Calculated properties

| crystal | system | theory | remark | highest zone-center phonon frequency [cm-1] | experiment |
|---|---|---|---|---|---|
| β-CuCl | +1.6% strain along [1$\bar{1}$00], no Poisson relaxation | PBE | without LO-TO splitting | 238 | unstrained CuCl (F-43m): highest zone-centre phonon = 166 cm⁻¹ (4.2 K, inelastic neutron scattering) |